Calculated properties

We ran DFT (PBEsol) on Cu1 P2 Si1 (P-4m2, tetragonal) and found that its volume is 17 Å³ per atom.
When Cd1 Mg3 Se2 Te2 (R3m, rhombohedral) is calculated with hybrid DFT (HSE06), the electron effective mass is 0.18 electron masses.
When Cs2 H4 Mg1 (I4/mmm, tetragonal) is calculated with DFT (PBEsol), the volume is 19 Å³ per atom. In the lab, Cs2 H4 Mg1 (Pnma) shows a volume of 23.59 Å³/atom (diffraction).
We ran PBEsol+SOC on Ru2SiGe3 (P3m1) and found that its density of states within about 0.2 eV of the Fermi level is 0.488 states/eV per atom.
When Y2PtAu (P4/mmm) is calculated with hybrid DFT (HSE06) (remark: doubtful), the density of states within about 0.2 eV of the Fermi level is 0.471 states/eV per atom and the mean Fermi velocity is 7.913 10⁵ m/s.
We ran DFT (PBEsol) on NbWMoSi6 (Fmm2) and found that its formation energy is -0.5 eV per atom.
We ran PET-MAD-S 1.6 (machine-learned potential) on Cd1 Li2 S1 Se2 Si1 Te1 (Cm, monoclinic) and found that its volume is 24 Å³ per atom.
When Ni2 P2 Zr1 (I4/mmm, tetragonal) (+1% biaxial strain in the (100) plane, other dimensions held) is calculated with DFT (PBEsol), the lowest optical phonon at the zone centre (negative if imaginary) is 148.9 cm⁻¹.
We ran DFT (r2SCAN) on Mg1 O3 V1 (Cmcm, orthorhombic) and found that its magnetic moment is 0.2 μB per atom.
We ran TASK on chalcopyrite silver aluminum disulfide and found that its calculated smallest direct gap is 3.592 eV. In experiments on it, the band gap is 3.13 eV (single crystal, room-temperature gap).
When Mn1 Zn5 (Cmmm, orthorhombic) is calculated with DFT (r2SCAN), the density is 7.595 g/cm³, the mean distance to the nearest neighbour is 2.651 Å, the lattice constant a is 3.837 Å, the lattice constant b is 11.16 Å, the lattice constant c is 3.897 Å and the mean distance from the Mn site to its 12 nearest neighbours is 2.703 Å.
When Co2 La1 Mn2 P4 Y1 (C222, orthorhombic) is calculated with DFT (PBEsol), the density of states within about 0.2 eV of the Fermi level is 0.457 states/eV per atom.
We ran GLLB-SC on tetragonal BaO2 (I4/mmm) and found that its calculated band gap is 5.4 eV.
We ran PBEsol+SOC on Cr1 Ga1 Ru2 (Fm-3m, cubic) and found that its density of states within about 0.2 eV of the Fermi level is 0.897 states/eV per atom, its largest spin moment on one atom is 1.401 μB and its largest orbital moment on one atom, in size is 0.016 μB.
We ran DFT (LDA) on In1 Ta2 (I4/mmm, tetragonal) and found that its volume is 18 Å³ per atom.
We ran DFT (r2SCAN) on lanthanum digermanide (LaGe2) (R-3m, rhombohedral) and found that its formation energy is -0.6 eV per atom.
We ran DFT (r2SCAN) on PdSn4 (Ccce) and found that its formation energy is -0.2 eV per atom. In the lab, it shows a formation enthalpy of -135 kJ/mol.
We ran OFR2 on Pd1 Pt1 Si4 (P4/mmm, tetragonal) and found that its volume is 16 Å³ per atom.
We ran hybrid DFT (HSE06) on Ag1 F6 Rb2 Rh1 (Fm-3m, cubic) and found that its calculated smallest direct gap is 3.847 eV.
We ran DFT (r2SCAN) on Pt5 Zn3 (R-3m, rhombohedral) and found that its density is 16.64 g/cm³, its mean distance to the nearest neighbour is 2.727 Å, its lattice constant a is 5.523 Å, its lattice constant c is 13.28 Å and its mean distance from the Zn site to its 12 nearest neighbours is 2.744 Å.
We ran DFT (LDA) on copper(I) tetracyanoborate (CuBC4N4) (P-43m, cubic) (+1.2% biaxial strain in the (111) plane) and found that its energy relative to the unstrained cell is 0.491 meV/atom and its mean in-plane stress, positive in tension is 0.562 GPa.
We ran hybrid DFT (HSE06) on LiGa3As2Te2 (P-4m2) and found that its volume is 26 Å³ per atom.
When O5 P1 Ta1 (P4/nmm, tetragonal) is calculated with DFT (r2SCAN), the calculated smallest direct gap is 4.790 eV.
When PdNi2ZnCd2 (I4mm) is calculated with DFT (r2SCAN), the density of states within about 0.4 eV of the Fermi level is 0.390 states/eV per atom, the highest zone-centre vibration of the computed cell is 225.1 cm⁻¹ and the energy of mixing from PdNi2Zn3 and PdNi2Cd3 in the P4/mmm structure is 31.56 meV/atom.
We ran hybrid DFT (HSE06) on Au1 Li1 Zr1 (I4mm, tetragonal) (on the lattice of ZrAuCu) (remark: doubtful: the average over energy may be far from the value at the Fermi level itself, and can even change the other way) and found that its density of states within about 0.2 eV of the Fermi level is 0.183 states/eV per atom.
We ran MS2 on L12 Cu3Ag and found that its volume is 13 Å³ per atom.
When HfRh2Co (P4/mmm) is calculated with DFT (r2SCAN) (remark: without LO-TO splitting), the highest zone-center phonon is 221 cm⁻¹.
When Y2OH4 (R-3m) is calculated with HSEsol, the elastic Debye temperature is 588.9 K.
When La1 Mg1 Sn1 (P4/nmm, tetragonal) is calculated with MACE-MPA-0 (machine-learned potential), the volume is 28 Å³ per atom.
We ran PET-OMat-S+D3(BJ) (machine-learned potential) on CsZnP (P-6m2) and found that its elastic constant C44 is 11.11 GPa, its Poisson's ratio (Hill average) is 0.259, its longitudinal speed of sound in a polycrystal is 3.760 km/s, its transverse speed of sound in a polycrystal is 2.145 km/s and its elastic Debye temperature is 234.1 K.
We ran DFT (r2SCAN) on Al1 As6 Ga4 In1 (P3m1, trigonal) and found that its volume is 24 Å³ per atom.
When Rh3 Ru1 (Pmmm, orthorhombic) is calculated with vdW-DF2, the volume is 15 Å³ per atom.